{"compound": "Ni2PdSe3", "space_group": "P63/mcm", "method": "r²SCAN", "enthalpy of formation [eV per atom]": -0.3}
{"compound": "rocksalt NbC", "method": "r²SCAN", "bulk modulus K [GPa]": 313, "measured": "bulk modulus = 300 GPa (room-temperature experiment of Brown et al. 1966)"}
{"compound": "trigonal Ba2SnCl6", "space_group": "P31m, No. 157", "method": "r2SCAN+rVV10", "enthalpy of formation [eV per atom]": -2.4}
{"compound": "rhombohedral Li4YbAs2", "space_group": "R-3m, No. 166", "method": "GGA-PBEsol", "atomic volume [Å³/atom]": 17}
{"compound": "tetragonal LiAgCrO4", "space_group": "I-4, No. 82", "method": "GGA-PBE", "atomic volume [Å³/atom]": 15}
{"compound": "FeCrO3(PO4)", "space_group": "P1", "method": "r2SCANh", "calculated bandgap energy [eV]": 2.9}
{"compound": "orthorhombic RbNaPtAs2", "space_group": "Cmcm, No. 63", "method": "r²SCAN", "total magnetic moment per atom [Bohr magnetons per atom]": 0.0}
{"compound": "cubic Si3As4S12", "space_group": "P-43m, No. 215", "method": "r²SCAN", "total magnetic moment per atom [Bohr magnetons per atom]": 0.0}
{"compound": "tetragonal CuTaF6", "space_group": "I4/m, No. 87", "method": "r²SCAN", "mass per unit volume [g/cm3]": 4.61, "decomposition energy (negative if stable) [meV per atom]": 67, "crystal binding energy relative to isolated atoms [eV per atom]": 5.04}
{"compound": "CaBe4O5", "space_group": "Cmc21", "method": "r²SCAN", "total magnetic moment per atom [Bohr magnetons per atom]": 0.0}
{"compound": "hexagonal La8I7", "space_group": "P-6m2, No. 187", "method": "r²SCAN", "mass per unit volume [g/cm3]": 6.29, "crystal binding energy relative to isolated atoms [eV per atom]": 3.78}
{"compound": "monoclinic Cs5AuSe2", "space_group": "Cm, No. 8", "method": "HSE", "calculated minimum direct band gap [eV]": 2.31, "mass per unit volume [g/cm3]": 4.17, "decomposition energy (negative if stable) [meV per atom]": 71}
{"compound": "Rb2SiP2", "space_group": "Ibam", "method": "HSEsol", "enthalpy of formation [eV per atom]": -0.5}
{"compound": "monoclinic SrAcNI2", "space_group": "C2/m, No. 12", "method": "HSE", "calculated minimum direct band gap [eV]": 2.89}
{"compound": "rhombohedral CoSi(BO3)2", "space_group": "R-3, No. 148", "method": "r2SCAN+U", "mass per unit volume [g/cm3]": 4.12, "decomposition energy (negative if stable) [meV per atom]": 72}
{"compound": "chalcopyrite ZnGeAs2", "method": "r²SCAN", "calculated bandgap energy [eV]": 0.6, "measured": "band gap = 1.15 eV"}